- Ag2 Br1 Ga1 Te2 [I-4m2]: HSE06 enthalpy of formation -0.42 eV atom⁻¹
- Al2 Os1 Ru1 [Fm-3m]: r2SCAN enthalpy of formation -0.58 eV atom⁻¹
- C2 Ge1 Ti3 [P63/mmc]: r2SCAN enthalpy of formation -0.95 eV atom⁻¹
- Hg2SCN [C2/m]: r2SCAN+D4 enthalpy of formation 0.19 eV atom⁻¹
- Ge1 P1 Pd2 Sr2 [P-6m2]: r2SCAN+rVV10 enthalpy of formation -0.91 eV atom⁻¹
- Rb2WO4 [C2/m]: r2SCAN enthalpy of formation -2.36 eV atom⁻¹
- Se4 Sn3 Sr1 [R3m]: r2SCAN+rVV10 enthalpy of formation -0.92 eV atom⁻¹
- Nb1 Pb1 Se2 [P63/mmc]: r2SCAN enthalpy of formation -0.84 eV atom⁻¹
- Ag3 K1 S2 [P-3m1]: r2SCAN+rVV10 enthalpy of formation -0.43 eV atom⁻¹
- CsGeF3 [R3m]: r2SCAN+rVV10 enthalpy of formation -2.65 eV atom⁻¹
- ZrNF [P21/c]: r2SCAN+rVV10 enthalpy of formation -2.89 eV atom⁻¹
- tin(II) monofluorophosphate [Pnma]: r2SCAN+rVV10 enthalpy of formation -2.25 eV atom⁻¹
- Cu1 Pt7 Sc4 Zr4 [P-43m]: PBEsol enthalpy of formation -0.96 eV atom⁻¹
- Cs2SrHfO4 [Pc]: r2SCAN enthalpy of formation -2.71 eV atom⁻¹
- antiperovskite Fe3SnN: PBE enthalpy of formation 0.00 eV atom⁻¹
- Cl1 F1 I1 Rb1 [P21/m]: r2SCAN+rVV10 enthalpy of formation -1.65 eV atom⁻¹
- Cs1 Mo2 O8 Sb1 [Pcc2]: r2SCAN enthalpy of formation -2.03 eV atom⁻¹
- alpha-arsenic tritelluride [C2/m]: optB86b-vdW enthalpy of formation -0.01 eV atom⁻¹ [experiment: formation enthalpy = -37.656 kJ/mol, or -0.078056 eV/atom (298.15 K)]
- monoclinic Ga2S3 [Cc]: r2SCAN enthalpy of formation -0.81 eV atom⁻¹ [experiment: formation enthalpy = -516 kJ/mol (298 K, thermochemical tables)]
- Si1 Tc1 [Pm-3m]: PBE enthalpy of formation -0.42 eV atom⁻¹
- Mo3 Sn4 Y2 [P21/c]: r2SCAN enthalpy of formation -0.22 eV atom⁻¹
- Au1 Hf1 Li1 Zn1 [F-43m]: r2SCAN enthalpy of formation -0.40 eV atom⁻¹
- In1 Ta5 Zr2 [P4/mmm]: r2SCAN enthalpy of formation -0.07 eV atom⁻¹
- Nb2 Ru3 Sc1 [P-3m1]: r2SCAN enthalpy of formation -0.47 eV atom⁻¹
- C1 Sn1 Ti3 [Pm-3m]: r2SCAN enthalpy of formation -0.64 eV atom⁻¹
- Ca4 H12 Mg1 Rh3 [Im-3m]: r2SCAN enthalpy of formation -0.56 eV atom⁻¹
- Be(NH2)2 [I-42d]: optB86b-vdW enthalpy of formation -0.59 eV atom⁻¹
- Ag3 Ca1 O4 [Pm-3n]: r2SCAN enthalpy of formation -0.97 eV atom⁻¹
- F3 Rb1 [Ibam]: r2SCAN+rVV10 enthalpy of formation -1.60 eV atom⁻¹
- ordered Zr0.5Ti1.5As [I4mm]: PBEsol enthalpy of formation -0.98 eV atom⁻¹
- Mo1 O7 Po1 Se1 [P3m1]: r2SCAN+D4 enthalpy of formation -1.39 eV atom⁻¹
- B2 Ba1 O6 Si1 [R-3]: r2SCAN enthalpy of formation -2.88 eV atom⁻¹